DFT results

Heusler TiRu2Si / MACE-MPA-0 (a learned potential that was trained on PBE), at its own relaxed structure and not DFT's / mean atomic volume: 13.5 Å^3/atom
MgS [F-43m] / HSE06+D3 / mean atomic volume: 21.9 Å^3/atom; vs lab value: MgS (Fm-3m): volume 17.61 Å³/atom (diffraction)
hcp erbium / r2SCAN+D3 / mean atomic volume: 30.5 Å^3/atom; vs lab value: volume 30.64 Å³/atom (diffraction)
Bi2SrO6 [No. 162] / RPBE / mean atomic volume: 17.3 Å^3/atom; vs lab value: volume 15.77 Å³/atom (diffraction)
Sc2CdS4 [No. 227] / HSEsol / mean atomic volume: 21.7 Å^3/atom
SnP2S6 [No. 146] / AM05 (remark: it relaxed far from the starting structure) / mean atomic volume: 38.0 Å^3/atom
BaY2CuO5 [Pnma] / PBE0 / mean atomic volume: 13.6 Å^3/atom; vs lab value: volume 13.67 Å³/atom (diffraction)
alpha-ThSi2-type lanthanum disilicide / optB86b-vdW / mean atomic volume: 21.5 Å^3/atom
ordered In0.5Al0.5P [No. 122] / revPBE+D3 / mean atomic volume: 22.4 Å^3/atom
perovskite potassium magnesium fluoride / r²SCAN / mean atomic volume: 12.5 Å^3/atom; vs lab value: volume 12.70 Å³/atom (diffraction)
β-nickel(II) sulfide / PET-OMATPES (a learned potential that was trained on r2SCAN), at its own relaxed structure and not DFT's / mean atomic volume: 13.6 Å^3/atom; vs lab value: volume 13.96 Å³/atom (diffraction)
beta-SrCN2 [R-3m] / r²SCAN / mean atomic volume: 17.2 Å^3/atom; vs lab value: volume 17.12 Å³/atom (293 K, diffraction)
Al2W3O12 [Pbcn] / r2SCANh / mean atomic volume: 15.3 Å^3/atom
spinel cadmium chromium sulfide / DFT-LDA / mean atomic volume: 17.9 Å^3/atom; vs lab value: volume 19.05 Å³/atom (diffraction)
CsCl-type cesium auride [No. 221] / vdW-DF-cx / mean atomic volume: 36.6 Å^3/atom; vs lab value: volume 38.71 Å³/atom (diffraction)
Nb2Cs3AsSe11 [No. 9] / r2SCANh / mean atomic volume: 32.9 Å^3/atom; vs lab value: volume 31.08 Å³/atom (diffraction)